Calculated properties

With r2SCAN, we obtain for CsRbNa2Cd2O4 (space group C2) (-2.4% biaxial strain in the (001) plane) a lattice constant a of 7.091 Å, a lattice constant b of 10.04 Å, a lattice constant c of 6.184 Å, a density of 5.049 g/cm³, a mean distance to the nearest neighbour of 2.376 Å and a shortest distance from Cd to its first shell of neighbours of 2.187 Å.

With r2SCAN, we obtain for IrRh6In (space group P4/mmm, #123) (-1.5% uniaxial strain along [001]) a lattice constant a of 3.877 Å, a lattice constant c of 7.687 Å, a density of 13.29 g/cm³, a mean distance to the nearest neighbour of 2.684 Å, a shortest distance from Ir to its first shell of neighbours of 2.665 Å and a longest distance from Ir to its first shell of neighbours of 2.741 Å.

Calculations on Ag3PS4 (space group Pmn21, #31) (-3.6% uniaxial strain along [010]) with r2SCAN yield a lattice constant a of 7.723 Å, a lattice constant b of 6.685 Å, a lattice constant c of 6.624 Å, a density of 4.689 g/cm³, a mean distance to the nearest neighbour of 2.224 Å and a shortest distance from S to its first shell of neighbours of 2.041 Å. Experiment gives Ag3PS4 (Pmn21) a = 7.647, b = 6.858, c = 6.506 Å (diffraction, on the paper's own axes).

With PBEsol, we obtain for CrAu2 (space group Pnma, #62) (at 3 GPa) a lattice constant a of 4.887 Å, a lattice constant b of 4.622 Å, a lattice constant c of 8.382 Å, a density of 15.64 g/cm³, a mean distance to the nearest neighbour of 2.760 Å and a shortest distance from Au to its first shell of neighbours of 2.742 Å.

Calculations on TiMoS2Se2 (space group P3m1, #156) (-1.5% uniaxial strain along [11-20]) with r²SCAN+D3(BJ) yield a lattice constant a of 3.312 Å, a lattice constant c of 12.52 Å, a density of 5.157 g/cm³, a mean distance to the nearest neighbour of 2.448 Å, a shortest distance from S to its first shell of neighbours of 2.394 Å and a longest distance from S to its first shell of neighbours of 2.430 Å.

With r2SCAN, we obtain for TaNiPt (space group C2/m) (at 4.5 GPa) a lattice constant a of 4.670 Å, a lattice constant b of 8.198 Å, a lattice constant c of 9.087 Å, a density of 16.60 g/cm³, a mean distance to the nearest neighbour of 2.571 Å and a shortest distance from Ta to its first shell of neighbours of 2.494 Å.

With HSE06, we obtain for ordered CsBa0.5Sr0.5TeF (space group P4mm, #99) (at 1.5 GPa) a lattice constant a of 4.864 Å, a lattice constant c of 10.65 Å, a density of 5.164 g/cm³, a mean distance to the nearest neighbour of 3.067 Å, a shortest distance from Ba to its first shell of neighbours of 2.682 Å and a longest distance from Ba to its first shell of neighbours of 2.682 Å.

With PBEsol, we obtain for TiFe2In (space group P4/mmm, #123) (spins parallel) a lattice constant a of 3.005 Å, a lattice constant c of 5.991 Å, a density of 8.420 g/cm³ and a mean distance to the nearest neighbour of 2.559 Å.

Calculations on Co6Ga5Ge (space group Cmmm, #65) (spins ferromagnetic) with PBEsol yield a lattice constant a of 4.038 Å, a lattice constant b of 12.13 Å, a lattice constant c of 5.717 Å, a density of 9.192 g/cm³ and a mean distance to the nearest neighbour of 2.452 Å.

With r2SCAN, we obtain for CrAs2 (space group C2/m, #12) a lattice constant a of 8.841 Å, a lattice constant b of 3.201 Å, a lattice constant c of 7.399 Å, a density of 7.399 g/cm³, a mean distance to the nearest neighbour of 2.462 Å and a β of the conventional cell of 120.1 °.

Calculations on RuCoSi4 (space group R-3m, #166) (at 20 GPa) with r2SCAN yield a lattice constant a of 3.660 Å, a lattice constant c of 38.88 Å, a density of 6.016 g/cm³, a mean distance to the nearest neighbour of 2.265 Å, a shortest distance from Si to its first shell of neighbours of 2.182 Å and a longest distance from Si to its first shell of neighbours of 2.602 Å.

Calculations on ordered Sn0.5Ge0.5Se (space group P-1, #2) with r2SCAN yield a lattice constant a of 4.109 Å, a lattice constant b of 7.102 Å, a lattice constant c of 7.237 Å, a density of 5.837 g/cm³ and a mean distance to the nearest neighbour of 2.800 Å.